DFT results

When neutral V_As in GaAl3P2As2 (Amm2, no. 38) (32-atom simulation cell, with respect to the elemental phases) is calculated with r²SCAN, the formation energy is 4.2 eV. When Ti3AlB4 (Pmmm) is calculated with PBEsol+DMFT, the highest long-lived on-site d-electron moment in the paramagnetic (PM) phase is 0.112 μB and the largest instantaneous d-shell moment m_inst is 1.589 μB. We ran PBEsol on the (100) face of Ti2Zn5Si (Pbam, no. 55) (thickness t = 13.7 Å) and found that its ⟨dNN⟩ is 2.566 Å, its distance between the top and bottom atomic planes of the slab is 13.17 Å and its shortest interatomic distance is 2.472 Å. When the (100) face of InGa2As2Sb (Imm2, no. 44) (thickness t = 4.2 Å) is calculated with PBEsol, the conduction band minimum below the vacuum level is 3.8 eV. When neutral V_Sc in SrSc2In3 (P4/mmm, no. 123) (24-atom simulation cell, with respect to the elemental phases) is calculated with OFR2 (remark: doubtful: it includes the strain energy of another functional's geometry), the formation energy is 1.1 eV. We ran PBEsol on Zr3Co2PdAl3 (P-62m, no. 189) (remark: without LO-TO splitting) and found that its ω_max(Γ) is 361 1/cm. When PtPdSn4 (P4/mmm, no. 123) is calculated with r²SCAN, the unit cell dimension a is 4.578 Å and the length of lattice vector c is 6.503 Å. We ran r²SCAN+rVV10 on Al2B5N7 (C2, no. 5) and found that its enthalpy of formation is -1.2 eV per atom. We ran r²SCAN+D3(BJ) on the (101) face of Ir5ZnAl4 (P4/mmm, no. 123) (thickness t = 11.7 Å) and found that its γ_surf is 3.5 J/m². When Rh3Ga2S2 (R-3m, no. 166) is calculated with rev-vdW-DF2, the DOS within ~0.4 eV of EF is 0.439 states/eV per atom. We ran PBEsol on a slab cut parallel to the (110) plane of IrRhZnSn (~9 Å thick, outermost Ir replaced by Co) and found that its ⟨dNN⟩ is 2.587 Å, its thickness t measured between outermost atomic centres is 6.897 Å and its substituent–host nearest-neighbor distance in the film is 2.491 Å. Experimentally, bulk LaSeF (P63/mmc) has a band gap of 2.81 eV (powder, diffuse reflectance). We ran HSE06 on the (11-20) face of LaSeF (P6_3/mmc, no. 194) (thickness t = 4.2 Å) and found that its calculated band gap Eg is 2.7 eV. When the (100) surface of HfTiTa2Ge2 (I4mm) (5.7 Å film) is calculated with r²SCAN+SOC (remark: doubtful: it includes the strain energy of another functional's geometry), the γ_surf is 2.4 J/m². When CoCu (R-3m, no. 166) is calculated with LDA (remark: doubtful: it includes the strain energy of another functional's geometry), the enthalpy of formation is 0.1 eV per atom. We ran mTASK on Cd substituting for Ga (site 2 of 2) in Ga3BP4 (P-4m2) (1 in 12) (remark: doubtful) and found that its net spin magnetisation per cell is 0.332 μB and its largest local magnetic moment (spin contribution) is 0.038 μB. When Zr2CrTi3 (P63/mmc) is calculated with TM, the DOS within ~0.4 eV of EF is 1.411 states/eV per atom. When TiCuGeSi (P4/nmm, no. 129) is calculated with PBEsol (remark: without LO-TO splitting), the ω_max(Γ) is 319 1/cm. When ordered Cd0.6Hg0.4S (Imm2, no. 44) is calculated with r²SCAN, the mh* (harmonic average over directions) is 0.244 mₑ. When Hf3ZrCo4Ni4Zn4 (P-43m, no. 215) is calculated with LDA (remark: doubtful: it includes the strain energy of another functional's geometry), the mixing enthalpy with respect to F-43m ZrCoNiZn and F-43m HfCoNiZn is 0.312 meV per atom. We ran mBEEF on BaHfAsPO8 (Cm, no. 8) (remark: doubtful: it includes the strain energy of another functional's geometry) and found that its mixing enthalpy with respect to C2/m BaHfP2O8 and C2/m BaHfAs2O8 is 4.931 meV per atom. We ran r²SCAN+rVV10 on a neutral Se vacancy (site 4 of 7) in W3MoSSe7 (Pm) (24-atom cell) and found that its calculated largest gap near EF is 0.398 eV and its calculated HOMO-LUMO gap is 0.398 eV. We ran HSE06 on a neutral Sr vacancy in SrMg2Y (P4/mmm) (32-atom cell) and found that its DOS within ~0.4 eV of EF is 0.782 states/eV per atom. We ran LDA on the (10-11) face of Nb6Ru7 (R-3m, no. 166) (thickness t = 13.1 Å) (remark: doubtful: it includes the strain energy of another functional's geometry) and found that its γ_surf is 3.0 J/m². We ran PET-OMat-S (machine-learned potential) on the (010) surface of La2YIn3Te6 (C2/m) (6.7 Å film) and found that its γ_surf is 0.5 J/m². When S_O (next to 6 Ba) in Ba3NiO4 (R-3c, no. 167) (1-in-16 replacement) is calculated with mBEEF, the net spin magnetisation per cell is 8 μB and the largest local magnetic moment (spin contribution) is 1.480 μB. We ran r²SCAN on Rh_Ir in FeIr3 (Pm-3m, no. 221) (1-in-24 replacement) and found that its unit cell dimension a is 3.810 Å, its mean dopant-site bond length (CN = 12) is 2.693 Å and its ΔV/V (per-atom volumes) is -0.125 %. When neutral P_Ga (site 3 of 5) in Ga5N3P2 (R3m, no. 160) (30-atom simulation cell, with respect to the elemental phases) is calculated with mBEEF (remark: doubtful: it includes the strain energy of another functional's geometry), the formation energy is 1.7 eV. We ran HSE06 on the (110) surface of Ca5AuZn4 (P4/mmm) (10.2 Å film) (remark: doubtful: it includes the strain energy of another functional's geometry) and found that its γ_surf is 0.7 J/m². We ran HSE06+D3(BJ) on a two-dimensional (2D) nanosheet of VSn2S6 (R-3, no. 148) (2 monolayers) and found that its DOS within ~0.2 eV of EF is 0.222 states/eV per atom. We ran r²SCAN on S_Te (next to 4 Cd) in ordered Cd0.6Hg0.4Te (Cm, no. 8) (1-in-15 replacement) and found that its unit cell dimension a is 7.981 Å, its lattice parameter b is 23.03 Å, its length of lattice vector c is 4.610 Å, its mean dopant-site bond length (CN = 4) is 2.593 Å and its ΔV/V (per-atom volumes) is -2.149 %. We ran PET-OMat-S (machine-learned potential) on TiCoGe (Cmc21) and found that its mean atomic volume is 14 Å^3/atom. When CrMn2Si (P4/mmm, no. 123) is calculated with HSE06, the DOS within ~0.2 eV of EF is 0.202 states/eV per atom and the Fermi velocity averaged over the Fermi surface is 4.965 10⁵ m/s.